First-principles data

In3GaP3As in Cm, no. 8 by SOGGA → calculated band gap 0.29 eV
Ag2PbSe2O8 in R-3m by HSE06 → calculated band gap 3.64 eV
SrRu2SiP in I4mm, no. 107 by rev-vdW-DF2 → calculated band gap 0.00 eV
AgCu2AsS4 in Pmn21 by r2SCANh → calculated band gap 0.97 eV
LaV2CoIr in Cmcm, no. 63, with the lattice vectors of LaTi2CoIr by PBEsol → calculated band gap 0.00 eV
Al3AsSb2 in Imm2, no. 44, at p = 3 GPa by r2SCAN → calculated band gap 1.25 eV
zinc-blende MgSe in F-43m, +1% biaxial strain in the (110) plane by LDA → calculated band gap 2.44 eV; vs experimental value: unstrained MgSe (zincblende, F-43m): band gap 4.0 eV
RhCu2 in C2/m, no. 12 by MS1 → calculated band gap 0.00 eV
MgZr2Au in P4mm, no. 99 by HSE06 → calculated band gap 0.00 eV
beta-oxalic acid (C2H2O4), at p = 4 GPa by QSGW → calculated band gap 7.70 eV
YNbS4 in C2/c, no. 15 by DD-RSH-CAM → calculated band gap 0.96 eV
AlIn3Ge2S2 in C2 by evGW@r2SCAN → calculated band gap 1.22 eV
WTe3Se8 in R-3m, no. 166, at p = 1 GPa by HISS → calculated band gap 0.00 eV
K2ZnTe2 in Ibam, no. 72 by HSE06 → calculated band gap 2.92 eV; vs experimental value: band gap 3.0 eV (powder, optical)
ordered Sn0.125Si0.875 in Cm, no. 8, under biaxial strain of -1.6% in the (001) plane by B3PW91 → calculated band gap 1.11 eV
Cs2Pb2I2Cl3Br in Amm2, no. 38, sheared by +5.4% between the [100] and [001] axes by HSE06 → calculated band gap 2.39 eV